Calculated properties

DFT-r2SCAN run on Mg2SiGeSb4 (space group I-4) finished: lattice constant a = 6.408 Å, lattice constant c = 12.01 Å, density = 4.286 g/cm³, mean distance to the nearest neighbour = 2.655 Å
DFT-HSE06 run on BaI₆K₂Sn (space group R3, #146), +1.6% uniaxial strain along [11-20] finished: lattice constant a = 8.717 Å, lattice constant c = 22.45 Å, density = 3.655 g/cm³, mean distance to the nearest neighbour = 3.293 Å, shortest distance from Ba to its first shell of neighbours = 3.427 Å, longest distance from Ba to its first shell of neighbours = 3.476 Å
DFT-r2SCAN run on AgAu₂CuSc₂ (space group I4/mmm, #139) finished: lattice constant a = 4.929 Å, lattice constant c = 17.32 Å, density = 10.34 g/cm³, mean distance to the nearest neighbour = 2.834 Å
r2SCAN+D3(BJ) run on 2H-Se₂W, +1% uniaxial strain along [11-20] finished: lattice constant a = 3.303 Å, lattice constant c = 13.05 Å, density = 9.154 g/cm³, mean distance to the nearest neighbour = 2.528 Å, shortest distance from W to its first shell of neighbours = 2.528 Å, longest distance from W to its first shell of neighbours = 2.536 Å [experiment: unstrained Se2W (P63/mmc): a = 3.286 Å (synchrotron powder XRD); unstrained Se2W (hexagonal, P63/mmc): density = 9.2 g/cm³ (298 K)]
DFT-PBEsol run on AuGeLu (space group P6₃mc, #186), -1% uniaxial strain along [1-100] finished: lattice constant a = 4.354 Å, lattice constant c = 7.037 Å, density = 12.68 g/cm³, mean distance to the nearest neighbour = 2.696 Å, shortest distance from Lu to its first shell of neighbours = 2.894 Å, longest distance from Lu to its first shell of neighbours = 3.519 Å [experiment: unstrained AuGeLu (P63mc): a = 4.378, c = 7.114 Å (diffraction)]
DFT-r2SCAN run on Al₂As₃Ga₂P (space group Fmm2, #42), +0.75% biaxial strain in the (001) plane finished: lattice constant a = 8.011 Å, lattice constant b = 8.011 Å, lattice constant c = 11.15 Å, density = 4.168 g/cm³, mean distance to the nearest neighbour = 2.413 Å, shortest distance from P to its first shell of neighbours = 2.386 Å
DFT-PBEsol run on BaAl2Sn2 (space group I4/mmm) finished: lattice constant a = 4.594 Å, lattice constant c = 12.72 Å, density = 5.301 g/cm³, mean distance to the nearest neighbour = 2.956 Å
DFT-PBEsol run on PdAg (space group Pmma) finished: lattice constant a = 4.607 Å, lattice constant b = 2.785 Å, lattice constant c = 4.848 Å, density = 11.44 g/cm³, mean distance to the nearest neighbour = 2.780 Å
DFT-r2SCAN run on As₂In₄NSb (space group I4̄2m, #121), at 0.5 GPa finished: lattice constant a = 5.958 Å, lattice constant c = 11.58 Å, density = 6.018 g/cm³, mean distance to the nearest neighbour = 2.387 Å, mean distance from the In site to its first shell of neighbours = 2.200 Å
DFT-r2SCAN run on ordered Ge₀.₂₅Si₀.₇₅ (space group Pmm2, #25) finished: lattice constant a = 3.871 Å, lattice constant b = 6.396 Å, lattice constant c = 6.698 Å, density = 3.142 g/cm³, mean distance to the nearest neighbour = 2.363 Å, mean distance from Ge to its 4 nearest neighbours = 2.407 Å
DFT-r2SCAN run on HfMg₂Zn₂Zr₇ (space group I4mm, #107), +3% uniaxial strain along [001] finished: lattice constant a = 4.499 Å, lattice constant c = 25.94 Å, density = 6.301 g/cm³, mean distance to the nearest neighbour = 3.023 Å, shortest distance from Hf to its first shell of neighbours = 2.898 Å, longest distance from Hf to its first shell of neighbours = 3.182 Å
DFT-r2SCAN run on smithsonite (ZnCO3) (space group R-3c), at 1.5 GPa finished: lattice constant a = 4.639 Å, lattice constant c = 14.86 Å, density = 4.509 g/cm³, mean distance to the nearest neighbour = 1.447 Å, shortest distance from C to its first shell of neighbours = 1.284 Å, longest distance from C to its first shell of neighbours = 1.284 Å [experiment: ZnCO3 (calcite type (smithsonite), R-3c) at ambient pressure: a = 4.653, c = 15.025 Å (299 K, X-ray diffraction); ZnCO3 (smithsonite, R-3c) at ambient pressure: density = 4.3 g/cm³]